Simulation summary

[GGA-PBEsol] Au1 Pd2 Pt1 (P4/mmm) (remark: without LO-TO splitting): highest-frequency Γ mode without LO–TO splitting = 207 cm-1
[HSE06+D3(BJ)] In3GaSe2S2 (Cm), at 1.5 GPa (remark: without LO-TO splitting): highest-frequency Γ mode without LO–TO splitting = 308 cm-1
[HSE06] ZnGeP2 (ZGP) (I-42d), on the lattice of ZnGeAs2 (remark: without LO-TO splitting): highest-frequency Γ mode without LO–TO splitting = 343 cm-1 [experiment: unstrained ZnGeP2 (I-42d): highest zone-centre phonon = 399 cm⁻¹ (optical phonon spectroscopy)]
[r²SCAN+D3(BJ)] Mo1 S3 Te1 Ti1 (P3m1), at 4 GPa (remark: without LO-TO splitting): highest-frequency Γ mode without LO–TO splitting = 467 cm-1
[rVV10] rhombohedral Bi2Te3 (R-3m), at 3 GPa (remark: without LO-TO splitting): highest-frequency Γ mode without LO–TO splitting = 141 cm-1 [experiment: Bi2Te3 (R-3m) at ambient pressure: highest zone-centre phonon = 132.1 cm⁻¹ (Raman)]
[r²SCAN] Si7Sn (I-42m) (remark: without LO-TO splitting): highest-frequency Γ mode without LO–TO splitting = 506 cm-1
[GGA-PBEsol] Mn1 Ni2 Sc2 Sn1 (P-3m1) (remark: without LO-TO splitting): highest-frequency Γ mode without LO–TO splitting = 266 cm-1
[GGA-PBEsol] As4 S8 Si1 (F-43m), at 2 GPa (remark: without LO-TO splitting): highest-frequency Γ mode without LO–TO splitting = 481 cm-1
[HSE06] Ca1 Cu2 In1 (P4/mmm) (remark: without LO-TO splitting): highest-frequency Γ mode without LO–TO splitting = 217 cm-1
[MACE-MPA-0 (machine-learned potential)] Au8 Hf1 Sc1 Zn2 (P-1), at 4.5 GPa (remark: without LO-TO splitting): highest-frequency Γ mode without LO–TO splitting = 233 cm-1
[r²SCAN] ordered Hg0.5Cd0.5S0.5Se0.5 (Pmm2) (remark: without LO-TO splitting): highest-frequency Γ mode without LO–TO splitting = 250 cm-1
[GGA-PBEsol] HgZnTe2 (I-42d) (remark: without LO-TO splitting): highest-frequency Γ mode without LO–TO splitting = 183 cm-1
[GGA-PBEsol] Ag3 P1 Y1 (P4mm) (remark: without LO-TO splitting): highest-frequency Γ mode without LO–TO splitting = 307 cm-1
[SevenNet-0 (machine-learned potential)] Al3 Ni1 Ru2 (P-3m1), +1.5% biaxial strain in the (0001) plane (remark: without LO-TO splitting): highest-frequency Γ mode without LO–TO splitting = 279 cm-1
[GGA-PBEsol] C1 Hf2 N3 Ti2 (P3m1) (remark: without LO-TO splitting): highest-frequency Γ mode without LO–TO splitting = 713 cm-1
[r²SCAN] Br6 Cd1 Pb1 Tl2 (R3), on the lattice of Tl2SrPbBr6 (remark: without LO-TO splitting): highest-frequency Γ mode without LO–TO splitting = 145 cm-1
[HISS+SOC] Ag2 S2 Sr1 (P-3m1) (remark: without LO-TO splitting): highest-frequency Γ mode without LO–TO splitting = 260 cm-1
[HSE06] CrB4 (chromium tetraboride) (Immm), +1.6% biaxial strain in the (001) plane, other dimensions held (remark: without LO-TO splitting): highest-frequency Γ mode without LO–TO splitting = 978 cm-1
[rev-vdW-DF2] orthorhombic SiSe2 (Ibam), at 1 GPa (remark: without LO-TO splitting): highest-frequency Γ mode without LO–TO splitting = 486 cm-1 [experiment: SiSe2 (bulk chain structure of edge-sharing tetrahedra, Ibam) at ambient pressure: highest zone-centre phonon = 515 cm⁻¹ (Raman)]
[HSE06] Mo1 N6 Nb2 Zr3 (P-6m2) (remark: without LO-TO splitting): highest-frequency Γ mode without LO–TO splitting = 680 cm-1
[rVV10] B1 F4 H3 O1 (P-1), at 6 GPa (remark: without LO-TO splitting): highest-frequency Γ mode without LO–TO splitting = 3169 cm-1
[PET-MAD-S 1.6 (machine-learned potential)] SrAuAs (P-6m2), on the lattice of SrAuP (remark: without LO-TO splitting): highest-frequency Γ mode without LO–TO splitting = 197 cm-1
[SevenNet-0 (machine-learned potential)] Ti1 Zn2 (P-62m) (remark: without LO-TO splitting): highest-frequency Γ mode without LO–TO splitting = 225 cm-1
[GGA-PBEsol] AuAsO2 (P21/m), +1.6% biaxial strain in the (001) plane, other dimensions held (remark: without LO-TO splitting): highest-frequency Γ mode without LO–TO splitting = 634 cm-1
[r²SCAN] ordered AlAs0.6Sb0.4 (Imm2), +3% biaxial strain in the (001) plane (remark: without LO-TO splitting): highest-frequency Γ mode without LO–TO splitting = 343 cm-1
[r²SCAN] Cu3Si (tricopper silicide) (Pm-3m) (remark: without LO-TO splitting): highest-frequency Γ mode without LO–TO splitting = 282 cm-1
[Stillinger-Weber (force field)] CdZn4SSe4 (I-4m2) (remark: without LO-TO splitting): highest-frequency Γ mode without LO–TO splitting = 426 cm-1
[PET-OMAD-S (machine-learned potential)] S2 Se1 Y2 (Immm), +4.5% shear strain between [010] and [100] (remark: without LO-TO splitting): highest-frequency Γ mode without LO–TO splitting = 302 cm-1
[r²SCAN] Fe3 Zn1 (P4/mmm) (remark: without LO-TO splitting): highest-frequency Γ mode without LO–TO splitting = 284 cm-1
[r²SCAN] Cd4 S1 Se3 Te2 Zn2 (C2) (remark: without LO-TO splitting): highest-frequency Γ mode without LO–TO splitting = 261 cm-1
[SevenNet-l3i5+D3(BJ) (machine-learned potential)] S4 Se6 Sn4 Ti1 (P3m1), +2.25% biaxial strain in the (0001) plane, other dimensions held (remark: without LO-TO splitting): highest-frequency Γ mode without LO–TO splitting = 299 cm-1
[GGA-PBEsol] Co1 Ir1 Si2 (P21) (remark: without LO-TO splitting): highest-frequency Γ mode without LO–TO splitting = 423 cm-1